Calculated properties

PbSiGe2 (P2) / DFT (LDA) / formation energy from the elements: 0.3 eV per atom
CuAlSSe (Pmm2) / DFT (r2SCAN) / D_calc: 4.216 g/cm^3 / mean nearest-neighbor separation: 2.309 Å / cell length a: 3.768 Å / b lattice parameter: 3.842 Å / c: 5.485 Å / mean distance d_avg of the 4 nearest atoms from the Al site: 2.342 Å
HfGe2SiO8 (C2/m) / DFT (PBEsol) / formation energy from the elements: -2.4 eV per atom
GeSi3 (R3m), -3% biaxial strain in the (0001) plane / GW (G₀W₀@PBE) / calculated smallest direct gap: 2.027 eV
YbMn2Sb2 (P-3m1) / r2SCAN+rVV10 / mean atomic volume: 26 Å^3/atom [lab value: volume 26.35 Å³/atom (diffraction)]
Sc3InGa2N6 (C2/c) / PET-OMAD-S (machine-learned potential) / mean atomic volume: 11 Å^3/atom
GeSnO4 (Cmmm) / DFT (PBE) / modulus of rigidity (Hill average): 98.71 GPa / Hill-averaged Young's modulus: 252.0 GPa / Hill-averaged Poisson ratio: 0.277 / aggregate compressional wave velocity VP: 7.104 km/s / transverse elastic wave velocity in the polycrystal: 3.948 km/s
cubic perovskite strontium titanate, +2.4% axial strain along [110] at fixed cross-section / DFT (r2SCAN) / directionally averaged hole effective mass (harmonic mean): 1.227 m₀
Bi2AuAlSe5 (P3m1) / LAK (remark: doubtful) / DOS near EF (about ±0.2 eV): 0.086 states/eV per atom
HfSnS2Se2, sheet, -2% uniaxial strain in its plane, at right angles to a shortest lattice vector / DFT (r2SCAN) / in-plane strain perpendicular to the loading direction: 0.474 %
In2NAs (P3m1), under biaxial strain of +1% in the (0001) plane, other dimensions fixed / DFT (PBEsol) / DOS near EF (about ±0.2 eV): 0.194 states/eV per atom / E(ε) − E(0): 2.109 meV atom⁻¹ / average of the two in-plane principal stresses (tension taken as positive): 1.592 GPa
ScIn2AlO6 (R3) / SevenNet-0 (machine-learned potential) / elastic stiffness coefficient c44: 66.77 GPa / Hill-averaged Poisson ratio: 0.312 / aggregate compressional wave velocity VP: 6.734 km/s / transverse elastic wave velocity in the polycrystal: 3.518 km/s / Debye temperature from elastic constants: 517.2 K